First-principles data

LDA gives InAl2AsSb2 in Cm a polycrystalline longitudinal sound velocity of 4.513 km/s, an isotropic aggregate VS of 2.529 km/s and a θD^el of 276.6 K.

r2SCAN gives rock-salt SnTe in Fm-3m a polycrystalline longitudinal sound velocity of 3.640 km/s, an isotropic aggregate VS of 2.178 km/s and a θD^el of 225.1 K. Experiment gives it a longitudinal speed of sound of 3005 m/s, a transverse speed of sound of 1838 m/s, or 1.838 km/s and a Debye temperature of 130 K (calorimetric, thermodynamic Debye temperature).

SevenNet-0 (machine-learned potential) gives purple gold (AuAl2) a polycrystalline longitudinal sound velocity of 4.188 km/s, an isotropic aggregate VS of 1.554 km/s and a θD^el of 198.3 K. Experiment gives it a Debye temperature of 297 K (CaF2 type, calorimetric, from 1.4-4.2 K heat capacity, low-temperature calorimetry).

MACE-MPA-0 (machine-learned potential) predicts that AlN in Fm-3m has a polycrystalline longitudinal sound velocity of 11.52 km/s, an isotropic aggregate VS of 7.357 km/s and a θD^el of 1190 K. Experiment gives AlN (P63mc) a longitudinal speed of sound of 10.72 km/s (ceramic, hot pressed, 1% porosity) and a transverse speed of sound of 6.4 km/s (from the single-crystal elastic constants). Experiment gives AlN (wurtzite, P63mc) a Debye temperature of 1150 K.

PBE predicts that Sc3GaN4 in Pm-3m has a polycrystalline longitudinal sound velocity of 8.861 km/s, an isotropic aggregate VS of 5.378 km/s and a θD^el of 791.6 K.

optB88-vdW predicts that Heusler TaRu2Al in Fm-3m has a polycrystalline longitudinal sound velocity of 6.001 km/s, an isotropic aggregate VS of 3.345 km/s and a θD^el of 452.0 K.

PBE predicts that Al4PAs2Sb in Pm has a polycrystalline longitudinal sound velocity of 5.746 km/s, an isotropic aggregate VS of 3.294 km/s and a θD^el of 375.9 K.

PET-OMat-S (machine-learned potential) predicts that rock-salt BaO in Fm-3m has a polycrystalline longitudinal sound velocity of 4.512 km/s, an isotropic aggregate VS of 2.542 km/s and a θD^el of 300.1 K. Measurements on BaO (Fm-3m) find a longitudinal speed of sound of 4.489 km/s (rock salt, 280 K, adiabatic, Hill average of single-crystal constants, ultrasonic pulse), a transverse speed of sound of 2.43 km/s (rock salt, 298 K, adiabatic, Hill average of single-crystal constants, ultrasonic pulse) and a Debye temperature of 370 K (rock salt, calorimetric, from very high temperature heat capacity).

PET-OMat-S (machine-learned potential) predicts that InPt in Pm-3m, cubic (on the lattice of InRh) has a polycrystalline longitudinal sound velocity of 4.011 km/s, an isotropic aggregate VS of 1.574 km/s and a θD^el of 206.7 K.

SevenNet-0 (machine-learned potential) predicts that B1 hafnium nitride has a polycrystalline longitudinal sound velocity of 5.438 km/s, an isotropic aggregate VS of 2.610 km/s and a θD^el of 385.1 K. As measured, it has a Debye temperature of 291 K (NaCl type, 298 K, diffraction, X-ray Debye-Waller factors).

PBEsol gives NaCl-type cadmium sulfide a polycrystalline longitudinal sound velocity of 4.715 km/s, an isotropic aggregate VS of 2.500 km/s and a θD^el of 307.8 K. As measured, CdS (hexagonal, P63mc) has a Debye temperature of 215 K. As measured, CdS (hexagonal, class 6mm, P63mc) has a transverse speed of sound of 1800 m/s (piezoelectrically stiffened shear mode v4D). As measured, CdS (hexagonal, point group 6mm, P63mc) has a longitudinal speed of sound of 4500 m/s, or 4.5 km/s (single crystal, extensional mode).

SevenNet-0 (machine-learned potential) gives SrPbO3 (strontium plumbate) in Pm-3m, cubic (on the lattice of SrTiO3) a polycrystalline longitudinal sound velocity of 6.414 km/s, an isotropic aggregate VS of 3.100 km/s and a θD^el of 449.8 K.